Computed values

According to GGA-PBE, ordered In0.75Ga0.25Se [I422] (+2.4% equibiaxial strain in (110)) has a calculated band gap E_g of 0.00 eV.
At the GW (G0W0 from PBE) level, InAlPAs [P3m1] (-0.5% equibiaxial strain in (0001)) shows a calculated band gap E_g of 1.96 eV.
At the GGA-PBE level, In2GaAlSb4 [R3m] (+2% equibiaxial strain in (0001)) (remark: doubtful: so small a gap may close between the k-points) shows a calculated band gap E_g of 0.07 eV.
At the HSE06@PBE level, SnC [P3m1] shows a calculated band gap E_g of 1.40 eV.
At the mBJ level, ordered CdS0.5Se0.5 [P-4m2] (+3% equibiaxial strain in (110)) shows a calculated band gap E_g of 1.92 eV.
According to DFT-LDA, YLuTa2O8 [P2] has a calculated band gap E_g of 3.92 eV.
At the GGA-PBEsol level, MgAg2SiTe4 [Ama2] shows a calculated band gap E_g of 0.00 eV.
At the HSE level, FeTaO4 [F222] shows a calculated band gap E_g of 3.52 eV.
According to DFT-LDA, ordered Sc0.8Ga0.2N [I4/mmm] has a calculated band gap E_g of 0.00 eV.
At the SCAN level, SmKO2 [P63/mmc] shows a calculated band gap E_g of 0.00 eV.
At the DFT-LDA level, ordered InSe0.5S0.5 [P-3m1] shows a calculated band gap E_g of 0.34 eV.
According to B3LYP, ordered AlP0.6As0.4 [I-4m2] has a calculated band gap E_g of 2.81 eV.
According to GLLB-SC, ZrSi2O6 [C222] has a calculated band gap E_g of 8.96 eV.
According to revPBE, ScPb2NbO6 [P4/mmm] has a calculated band gap E_g of 1.45 eV. As measured, ScPb2NbO6 (alloy, Pm-3m) has a band gap of 3.2 eV (optical absorption edge).
At the GW (G0W0 from PBE) level, TlGaS2 [I4/mcm] (lattice fixed to that of TlGaSe2) shows a calculated band gap E_g of 1.65 eV. In experiments on unstrained TlGaS2 (monoclinic layered, C2/c), the band gap is 2.55 eV (10 K).
At the HSE03 level, Sr2ZrTiO6 [I4/m] shows a calculated band gap E_g of 3.97 eV.
According to HSE03, La2Mn2O3Se2 [I4/mmm] (remark: doubtful: the step to a band edge, which was taken from another method's bands, may not hold here) has a calculated band gap E_g of 2.27 eV. Experimentally, it has an optical gap of 1.56 eV (single crystal, dark exciton).
According to GGA-PBE, Ga2AlPAs2 [I-4m2] has a calculated band gap E_g of 1.34 eV.
At the GGA-PBE level, ordered CsCl0.75Br0.25 [Pmmm] shows a calculated band gap E_g of 4.68 eV.
At the HSE06@PBE level, Li3Te4TaO12 [P1] shows a calculated band gap E_g of 4.29 eV.
According to GGA-PBE, NaLuTi2O6 [Amm2] has a calculated band gap E_g of 2.53 eV.
According to PBE+D3(BJ), CsCaBr3 [P63/mmc] has a calculated band gap E_g of 4.21 eV.
At the GW (G0W0 from PBE) level, B2AsSb [P-4m2] shows a calculated band gap E_g of 1.29 eV.
According to revPBE, Nb2Ge3C5 [R3m] has a calculated band gap E_g of 0.00 eV.
At the GGA-PBE level, Nb3CN2 [C2/m] (uniaxial strain ε = +1.2% along [001]) shows a calculated band gap E_g of 0.00 eV.
At the GW (G0W0 from PBE) level, WSSe [Cm] (uniaxial strain ε = +3% along [010]) shows a calculated band gap E_g of 1.21 eV. Experimentally, WSSe (P3m1) has an optical gap of 1.89 eV (film, 1 layer, 4 K, reflectance contrast and photoluminescence).
According to LDA+U, MnCl2 [C2/m] has a calculated band gap E_g of 3.42 eV.
At the DFT-LDA level, KCoF3 [P4/mmm] shows a calculated band gap E_g of 0.00 eV.
At the HSE level, ordered GaTe0.5Se0.5 [P-6m2] shows a calculated band gap E_g of 0.87 eV. As measured, GaTe0.5Se0.5 (alloy, monoclinic, C2/m) has a band gap of 1.8 eV (nanostructure, photoluminescence).
According to GW (G0W0 from PBE), WMoS3Se [P3m1] (-3% equibiaxial strain in (0001)) has a calculated band gap E_g of 1.31 eV.
At the HSE06@PBE level, sinoite (Si2N2O) (+3% biaxial strain in (001), no Poisson relaxation) shows a calculated band gap E_g of 6.00 eV.
According to HSE03, ordered Ge0.875Sn0.125 [P3m1] (-3% equibiaxial strain in (0001)) has a calculated band gap E_g of 0.00 eV. When Ge0.875Sn0.125 (alloy, Fd-3m) is measured, the band gap is 0.49 eV (film, 4 K, photoluminescence peak).